rev-vdW-DF2 run on cubic Tl2Cd2S3O12 (space group #198) finished: cell volume per atom = 15 A^3/atom; vs experimental value: volume 14.69 Å³/atom (diffraction)